DFT results

Al2NP (space group P3m1), (11-20) surface, 8.7 Å film by HSE06 -> ionization potential 5.5 eV
RuO2 (space group I41/amd) by MACE-MPA-0 (machine-learned potential) -> volume 13 Å³/atom [lab value: RuO2 (P42/mnm): volume 10.46 Å³/atom (diffraction)]
BN (space group No. 187), sheet, 2-layer by rev-vdW-DF2 (remark: doubtful) -> electron affinity χ 1.7 eV [lab value: BN (cubic, F-43m): electron affinity -0.3 eV]
Mg3B2O6 (space group No. 58), Hg dopant on a B site (Hg_{B}), 25% Hg doping by GGA-PBEsol -> calculated max. energy gap near E_F 2.152 eV, calculated energy gap between occupied and unoccupied states 0.000 eV
CeLaTe6 (space group No. 38), sheet, 1L nanosheet by PBE+D3 -> magnetization M 0.1 μB/atom
CdMg7S6Te2 (space group No. 156), Au dopant on a Mg site (Au_{Mg}) (site 3 of 7), 14.3% Au doping by r²SCAN (remark: doubtful) -> net magnetic moment of the simulation cell (spin only) 0.118 μB, highest spin magnetic moment among all atomic sites 0.037 μB
FeCu4Al5 (space group No. 123), Co dopant on a Fe site (Co_{Fe}), substituted fraction x = 1/4 by GGA-PBEsol -> electronic density of states near the Fermi level (within about 0.4 eV) 0.311 states/eV per atom
AgAu3 (space group No. 164) by LDA -> E_f 0.0 eV/atom
InGaSSe (space group No. 156), Sb dopant on a S site (Sb_{S}) (next to 3 Ga), 12.5% Sb doping by LDA (remark: doubtful: the moment doesn't fit the electron count, so bands are partly filled on this k-mesh) -> net magnetic moment of the simulation cell (spin only) 0.550 μB, highest spin magnetic moment among all atomic sites 0.060 μB
Hf2Zr4CN5 (space group No. 12) by PET-MAD-S 1.6 (machine-learned potential) -> polycrystalline transverse sound velocity 3.939 km s⁻¹, Debye temperature from elastic constants 564.9 K
SnGe (space group Pmna) by PET-MAD-S 1.6 (machine-learned potential) -> volume 29 Å³/atom
LaYO3 (space group No. 156) by PBE0@PBE -> calculated E_gap 6.6 eV
HfNiGeSi(100) surface (space group No. 31), film thickness 3.9 Å by GGA-PBEsol -> mean nearest-neighbour (NN) spacing 2.415 angstrom, geometric slab thickness excluding atomic radii 2.506 angstrom, shortest interatomic distance 2.305 angstrom
ordered Sn0.5Si0.5O2 (space group No. 14) by MACE-MPA-0 (machine-learned potential) -> E_f -2.2 eV/atom
ordered Ge0.5Si0.5O2(100) surface (space group No. 65), film thickness 12.3 Å by r²SCAN -> electron affinity χ 4.7 eV
ε-FeSi(001) surface, film thickness 4.4 Å by HSE06 (remark: doubtful) -> electron affinity χ 4.0 eV
alpha-cristobalite GeO2 (space group P41212), (001) surface, 5.5 Å film by SCAN -> electron affinity χ 6.2 eV
Ba2ZnMoO6 (space group Fm-3m), (110) surface, 5.8 Å film by PET-OMat-S (machine-learned potential) -> E_surf 0.6 J m-2
Al3P2As (space group No. 156) by GGA-PBEsol -> volume 21 Å³/atom
InAlO3(10-10) surface (space group No. 194), film thickness 5.6 Å by HSE06@PBE -> ionization potential 7.3 eV
MgYGa (space group P-62m) by GGA-PBEsol (remark: doubtful: it includes the strain energy of another functional's geometry) -> E_f -0.5 eV/atom
TiWO5 (space group No. 31) by GGA-PBE -> unit cell dimension a 3.798 angstrom, unit cell dimension b 3.925 angstrom, unit cell dimension c 12.64 angstrom, density ρ 5.492 g/cm^3, mean nearest-neighbour (NN) spacing 1.806 angstrom, shortest interatomic distance 1.688 angstrom
CoNiSi4(100) surface (space group No. 129), film thickness 5.6 Å by GGA-PBEsol -> electronic density of states near the Fermi level (within about 0.2 eV) 0.459 states/eV per atom
TiTaGe2Si2 (space group C2), (100) surface, 8.6 Å film by GGA-PBE -> mean nearest-neighbour (NN) spacing 2.606 angstrom, geometric slab thickness excluding atomic radii 7.050 angstrom, shortest interatomic distance 2.566 angstrom